Calculated properties

When Bi₂GePo₂Te₂ (R-3m) is calculated with r2SCAN+D4, the computed minimum direct band gap is 0.61 eV.
When CaNiN2 (P4/mmm) is calculated with r2SCAN, the computed minimum direct band gap is 0.26 eV.
When lithium aluminium hydride (Pbcn) is calculated with HSE06, the computed minimum direct band gap is 4.42 eV.
When CaCu₂MnO₁₂Tc₄ (Immm) is calculated with r2SCAN+U+rVV10, the computed minimum direct band gap is 0.51 eV.
We ran HSE06 on ZnIn2P2Te (Pmn21) and found that its computed minimum direct band gap is 1.52 eV.
We ran HSE06 on O₆TeTl₂ (P2₁2₁2₁) and found that its computed minimum direct band gap is 1.21 eV.
We ran r2SCAN+rVV10 on CFGaO₃ (P2₁/c) and found that its computed minimum direct band gap is 5.73 eV.
We ran HSE06 on MgO₂V (I4₁/amd) and found that its computed minimum direct band gap is 3.77 eV.
In the lab, CuB2O4 (I-42d) shows an optical gap of 3.8 eV (onset of charge-transfer absorption; weaker crystal-field absorption at 1.35-2.5 eV). We ran r2SCAN+U on CuB2O4 (P-1) and found that its computed minimum direct band gap is 2.21 eV.
Measurements on LiInTe2 (I-42d) find a band gap of 1.46 eV (chalcopyrite) and a density of 4.87 g/cm³ (tetragonal). When chalcopyrite lithium indium telluride (I-42d) is calculated with HSE06, the computed minimum direct band gap is 2.29 eV, the density is 4.72 g/cm^3 and the E_hull (compound itself excluded from the hull) is -44 meV per atom.
When AlMn₃NaO₈ (P-1) is calculated with HSE06, the computed minimum direct band gap is 3.49 eV, the density is 4.32 g/cm^3 and the E_hull (compound itself excluded from the hull) is -10 meV per atom.
We ran HSE06 on Mg₂S₅V₃ (P-3m1) and found that its computed minimum direct band gap is 3.00 eV.
When silver ditungstate (Fd-3m) is calculated with HSE06, the computed minimum direct band gap is 0.33 eV, the computed band gap including spin-orbit coupling is 0.17 eV, the density is 8.42 g/cm^3 and the E_hull (compound itself excluded from the hull) is 221 meV per atom.
Experimentally, CsAu (Pm-3m) has an optical gap of 2.6 eV (optical absorption). When cesium auride (P2₁3) is calculated with HSE06, the computed minimum direct band gap is 2.62 eV and the computed band gap including spin-orbit coupling is 2.51 eV.
When CuMn₄SbTe₃ (Cm) is calculated with HSE06, the computed minimum direct band gap is 1.44 eV and the computed band gap including spin-orbit coupling is 1.33 eV.
When Ba₇Gd₆NiTe₁₂ (R-3) is calculated with HSE06, the computed minimum direct band gap is 0.46 eV.
We ran HSE06 on Ba₂NiO₄Pd (P2₁/m) and found that its computed minimum direct band gap is 3.47 eV.
We ran r2SCAN on Ba₂CaMnSe₄ (P2₁/m) and found that its computed minimum direct band gap is 1.97 eV.
When CdCoCr₄S₈ (F-43m) is calculated with r2SCAN, the computed minimum direct band gap is 1.16 eV.
When As₂Ga₃Sb (Cc) is calculated with r2SCAN+rVV10, the computed minimum direct band gap is 0.80 eV.
Measurements on LuMnO3 (P63cm) find a smallest direct gap of 1.5 eV (film, direct Tauc plot). When orthorhombic lutetium manganite is calculated with HSE06, the computed minimum direct band gap is 2.85 eV.
We ran HSE06 on BiO₄Ru (P2₁/c) and found that its computed minimum direct band gap is 1.45 eV.
When CoNaS₃Ta (P3m1) is calculated with r2SCAN, the computed minimum direct band gap is 0.34 eV.
When F₆NiPd₂ (P4₂/mnm) is calculated with r2SCAN+U, the computed minimum direct band gap is 1.80 eV.